- Zr2GeSiO8 in I-4, No. 82, -0.8% uniaxial strain along [100]: PBE calculated band gap 3.97 eV
- ordered W0.5Mo0.5Te2 in P-6m2, No. 187, at 2 GPa: r2SCAN+rVV10 calculated band gap 0.72 eV
- Cu2SeBr2 in Pmmm, at 2 GPa: LDA calculated band gap 0.00 eV
- BaSrTiRuO6 in P4mm, -1.5% biaxial strain in the (110) plane: vdW-DF2 calculated band gap 0.00 eV
- Zn2SSe in P3m1: TPSS calculated band gap 1.66 eV
- KCuH2Te2 in Pm, on the lattice of KNaH2Te2: r2SCANh calculated band gap 1.95 eV
- Cu2CoPtAl4 in Cmmm, No. 65: r2SCAN+rVV10 calculated band gap 0.00 eV
- WMoSe3Te in P3m1, No. 156, at 1.5 GPa: HSE06@PBE calculated band gap 0.96 eV
- ordered Mo0.5W0.5S2 in P-6m2, No. 187, +1.6% biaxial strain in the (0001) plane, other dimensions held: LDA calculated band gap 0.67 eV; vs experiment: unstrained Mo0.5W0.5S2 (alloy, P63/mmc): band gap = 1.4 eV (photoluminescence at ambient conditions)
- ordered Cd0.2Zn0.8Te in I-4m2, No. 119, at 6 GPa: PBE+D4 calculated band gap 1.61 eV
- ordered ZnSe0.5Te0.5 in P-4m2, No. 115, +2% uniaxial strain along [110]: GW (G0W0 from PBE) calculated band gap 1.38 eV; vs experiment: unstrained ZnSe0.5Te0.5 (alloy, F-43m): band gap = 2.3 eV
- LiBiZr2Se6 in Pmm2: HSE06@PBE calculated band gap 1.18 eV
- PtPdNi2Ge4 in Pm, +2.25% biaxial strain in the (001) plane: BLYP calculated band gap 0.00 eV
- Nb2ReS6, sheet: AM05 calculated band gap 0.00 eV
- Ge2SbBiS5 in P3m1, No. 156: HSE06 calculated band gap 0.86 eV
- Ge2SbBiTe5 in P3m1, No. 156: HSE06 calculated band gap 0.65 eV
- MnSe in P4/nmm, on the lattice of FeSe: LDA calculated band gap 0.00 eV; vs experiment: unstrained MnSe (NaCl type, Fm-3m): band gap = 2.5 eV
- ordered ZnS0.75Se0.25 in P3m1, No. 156: PBE+D3(BJ) calculated band gap 1.44 eV
- CdSnO2 in P4/mmm, No. 123: RPBE calculated band gap 0.00 eV
- BaAgAs in P6_3/mmc, No. 194: HSEsol calculated band gap 0.56 eV
- rutile-type zirconium(IV) oxide in P4_2/mnm, No. 136: HSE06@PBE calculated band gap 5.61 eV; vs experiment: ZrO2 (phase not stated): band gap = 5.8 eV (gate oxide)
- scandium(III) fluoride in P-3m1, No. 164: HSE06 calculated band gap 8.21 eV
- VNbN2 in P321, No. 150: r²SCAN calculated band gap 0.00 eV
- Fe5Co2 in Fmmm, No. 69: r²SCAN calculated band gap 0.00 eV